Crystal, Space group, System, Method, Remark, Result, measured
In5ScN6, "P31m, trigonal", same cell size and shape as In5AlN6, r2SCAN meta-GGA, -, hole mass (harmonic mean over directions) 0.438 m_e; shear modulus (Hill average) 49.09 GPa; Young's modulus (Hill average) 134.9 GPa; elastic constant C11 251.6 GPa; elastic constant C12 155.1 GPa, -
BaSrHf2O6, Pmm2, -, DFT (PBE), -, volume 14.6 Å³/atom, -
ordered Sn0.125Ge0.875, "Pmm2, orthorhombic", -, DFT (PBEsol), -, lattice constant a 4.087 Å; lattice constant b 8.195 Å; lattice constant c 5.789 Å; density 5.371 g/cm³; mean distance to the nearest neighbour 2.480 Å, -
ordered Na0.5Li0.5O4Cl, "Amm2, orthorhombic", +2.4% (100) biaxial strain, PET-OMat-S (machine-learned potential), -, volume 14.2 Å³/atom, -
Te, C2/m, -, SCAN, -, density of states within about 0.4 eV of the Fermi level 0.516 states/eV per atom, -
RuNbO4, "Cmmm, orthorhombic", +1% (001) biaxial strain, SevenNet-0 (machine-learned potential), -, "energy relative to the unstrained cell 1.387 meV/atom; mean in-plane stress, positive in tension 1.903 GPa", -
ordered InP0.25As0.5Sb0.25, "Pmm2, orthorhombic", +2.4% (001) biaxial strain, DFT-LDA, -, volume 28.9 Å³/atom, -
Chevrel phase Mo6CaS8, -, "[0001] axis strained by +1.6%, remaining dimensions unchanged", GFN1-xTB (tight binding), -, "density of states within about 0.4 eV of the Fermi level 0.562 states/eV per atom; energy relative to the unstrained cell 2.636 meV/atom; uniaxial stress, positive in tension 2.766 GPa", -
La2FeScO6, "P4/mmm, tetragonal", -, HSEsol, doubtful, largest spin moment on one atom 2.584 μB, -
MnTe, P63/mmc, at 2 GPa, vdW-DF, doubtful, density of states within about 0.2 eV of the Fermi level 0.288 states/eV per atom, -
ordered HfW0.5Mo0.5N2, "C2/m, monoclinic", -, MS2, -, density of states within about 0.2 eV of the Fermi level 0.241 states/eV per atom, -
AgCrF3, "I4/mcm, tetragonal", ferromagnetic (101) planes stacked antiferromagnetically, DFT-LDA, -, volume 12.3 Å³/atom, -
β-silicon nitride, -, -, PW91, -, mean electron effective mass 0.50 m_e, "Si3N4 (amorphous): electron mass = 0.5 m_e (film, approximate value)"
W2MoSi6, "C2/m, monoclinic", "+1% biaxial strain parallel to (001), zero out-of-plane strain", DFT (PBEsol), -, "energy relative to the unstrained cell 4.604 meV/atom; mean in-plane stress, positive in tension 5.510 GPa", -
Zr2Ti2NbN5, "Immm, orthorhombic", +3% (100) biaxial strain, r2SCAN meta-GGA, -, "density of states within about 0.2 eV of the Fermi level 0.386 states/eV per atom; energy relative to the unstrained cell 30.65 meV/atom; mean in-plane stress, positive in tension 15.05 GPa", -
SiGe, Pmm2, +1.5% biaxial strain in the (001) plane, DFT-LDA, without LO-TO splitting, highest zone-center phonon frequency 467 cm-1, "Si0.5Ge0.5 (diamond-type random alloy, Fd-3m): highest zone-centre phonon = 490 cm⁻¹ (film, 300 K, Raman scattering)"
Sr2HfTiO6, Pmm2, +3% biaxial strain in the (001) plane, r2SCAN meta-GGA, -, longest distance from Sr to its first shell of neighbours 2.991 Å; strain normal to the (001) plane -1.680 %, -
ordered Ta0.5Nb0.5AsO5, "Pm, monoclinic", -, r2SCAN meta-GGA, -, mean electron effective mass 0.41 m_e, -
ZrAgZnC2, "I-4m2, tetragonal", -, r2SCAN meta-GGA, -, computed band gap 0.00 eV, -
Re2Pb, "I4/mmm, tetragonal", -, DFT (PBEsol), -, formation energy 0.60 eV/atom, -
cesium thallium trichloride (CsTlCl3), "Fm-3m, cubic", +1% [110] uniaxial strain, PET-OMAD-S (machine-learned potential), -, volume 33.6 Å³/atom, -
ordered In0.5Ga0.5As, "P3m1, trigonal", same cell size and shape as InGaP2, r2SCAN0, -, computed smallest direct gap 1.686 eV, "unstrained In0.5Ga0.5As (alloy, F-43m): band gap = 0.75 eV"
MgCo3O4, "P3m1, trigonal", -, rigid-ion Morse (force field), -, lowest optical phonon at the zone centre (negative if imaginary) 80.24 cm⁻¹, -
L12 Nb3Si, -, -, DFT (PBE), -, formation energy -0.24 eV/atom, -
Zn2InAlO5, P63/mmc, -, r2SCAN meta-GGA, -, mean electron effective mass 0.28 m_e, -
hafnium silicate (HfSiO4), "Cmmm, orthorhombic", -, DFT (PBEsol), -, lowest optical phonon at the zone centre (negative if imaginary) 140.0 cm⁻¹, -
ZnSnBi2, "R3m, rhombohedral", -, DFT (PBE), -, density of states within about 0.2 eV of the Fermi level 0.152 states/eV per atom; mean Fermi velocity 6.021 10⁵ m/s, -
MoSSe, -, "2D sheet, in-plane ε_xx = ε_yy = +0.5%", CHGNet 0.3.0 (machine-learned potential), without LO-TO splitting, highest zone-center phonon frequency 372 cm-1, -
ordered Ga0.4Al0.6P0.8As0.2, "R3m, rhombohedral", -, PET-MAD-S 1.6 (machine-learned potential), -, volume 20.9 Å³/atom, -
LaInSb, I41md, at 0.5 GPa, DFT (PBE), -, change in volume -1.097 %, -
WMoSTe3, P3m1, -2.4% uniaxial strain along [1-100], B3PW91, -, computed band gap 1.13 eV, -
Ca3PCl3, Pm-3m, +1.2% shear strain between [110] and [001], DFT (PBEsol), -, lowest optical phonon at the zone centre (negative if imaginary) 66.64 cm⁻¹; mean electronic relative permittivity 4.634; long-wavelength refractive index (mean over directions) 2.153, -